{"compound": "In4As3P", "space_group": "Cm, No. 8", "method": "DFT-HSE06", "calculated bandgap [eV]": 0.63}
{"compound": "Al4PAs2Sb", "space_group": "R3m, No. 160", "system": "+3% [0001] uniaxial strain", "method": "DFT-HSE06", "calculated bandgap [eV]": 0.91}
{"compound": "CsIF6", "space_group": "R-3, No. 148", "method": "DFT-r2SCAN", "calculated bandgap [eV]": 4.41}
{"compound": "Sn4SSe2Te", "space_group": "C2/m", "system": "on the lattice of Pb4SSe2Te", "method": "HISS", "calculated bandgap [eV]": 0.17}
{"compound": "Sr4Mg4SiGe3", "space_group": "Pm, No. 6", "method": "revM06", "calculated bandgap [eV]": 1.50}
{"compound": "Zr2CrN", "space_group": "R-3m, No. 166", "method": "PBEsol+SOC", "calculated bandgap [eV]": 0.00}
{"compound": "Hf2SiN", "space_group": "P63/mmc", "method": "DFT-HSE06", "calculated bandgap [eV]": 0.00}
{"compound": "A15 Nb3Pt", "space_group": "Pm-3n, No. 223", "method": "SCAN", "calculated bandgap [eV]": 0.00, "measured": "band gap = 0 eV (A15, a metal, no gap)"}
{"compound": "CsBaCl3", "space_group": "P4/mbm, No. 127", "system": "fixed CsSrCl3 cell", "method": "DFT-HSE06", "calculated bandgap [eV]": 6.55}
{"compound": "BaMn2Bi2", "space_group": "I4/mmm, No. 139", "method": "DFT-HSE06", "calculated bandgap [eV]": 0.68}
{"compound": "Ba2Pd2TeSe", "space_group": "C2/m, No. 12", "method": "DFT-HSE06", "calculated bandgap [eV]": 0.55}
{"compound": "LaRu2Si2N", "space_group": "I4/mmm, No. 139", "system": "-3% [110] uniaxial strain", "method": "HSE12s", "calculated bandgap [eV]": 0.00}
{"compound": "HP-Bi2O3", "system": "(0001)-plane biaxial strain: +1.6%", "method": "DFT-r2SCAN", "calculated bandgap [eV]": 2.12, "measured": "unstrained Bi2O3 (phase not stated): band gap = 2.8 eV (300 K, direct)"}
{"compound": "L12 Pd3Ag", "system": "(001)-plane biaxial strain: -1.5%", "method": "DFT-HSE06", "calculated bandgap [eV]": 0.00}
{"compound": "CsRb3TeHI", "space_group": "Imm2, No. 44", "system": "shear strain of +1.5% between the [100] and [010] directions", "method": "DFT-PBEsol", "calculated bandgap [eV]": 2.11}
{"compound": "post-perovskite MgGeO3", "space_group": "Cmcm", "system": "-2% biaxial strain in the (010) plane", "method": "DD-RSH-CAM", "calculated bandgap [eV]": 6.94, "measured": "unstrained MgGeO3 (Pbca): optical gap = 5.68 eV (polycrystal, 295 K, diffuse reflectance)"}
{"compound": "half-Heusler MgPtSn", "method": "DFT-HSE06", "calculated bandgap [eV]": 0.00}
{"compound": "In3GaP3As", "space_group": "Cm, No. 8", "method": "GW (G0W0 from r2SCAN)", "calculated bandgap [eV]": 1.14}
{"compound": "Be3Zn3S5Se", "space_group": "P3m1", "system": "+1% biaxial strain in the (0001) plane", "method": "DFT-HSE06", "calculated bandgap [eV]": 3.18}
{"compound": "RbTlGe2Cl6", "space_group": "R3, No. 146", "method": "DFT (LDA)", "calculated bandgap [eV]": 0.79}
{"compound": "MoAu2", "space_group": "C2/c", "method": "DFT-HSE06", "calculated bandgap [eV]": 0.00}
{"compound": "BaSrCa2Zn2Te6", "space_group": "Amm2", "method": "r2SCAN+D3(BJ)", "calculated bandgap [eV]": 1.77}
{"compound": "TaNbGa2", "space_group": "Pm, No. 6", "method": "DFT (LDA)", "calculated bandgap [eV]": 0.00}
{"compound": "Mg4S2SeTe", "space_group": "Amm2, No. 38", "method": "PBEsol+D3(BJ)", "calculated bandgap [eV]": 1.80}